Computed values

X1-gadolinium orthosilicate
functional: an estimate of Ce³⁺'s light (PBEsol ΔSCF and a learned potential's force constants)
estimated Stokes shift of the Ce³⁺ emission: 0.18 eV
est. emission FWHM per band (Ce³⁺ doublet, 300 K): 174 meV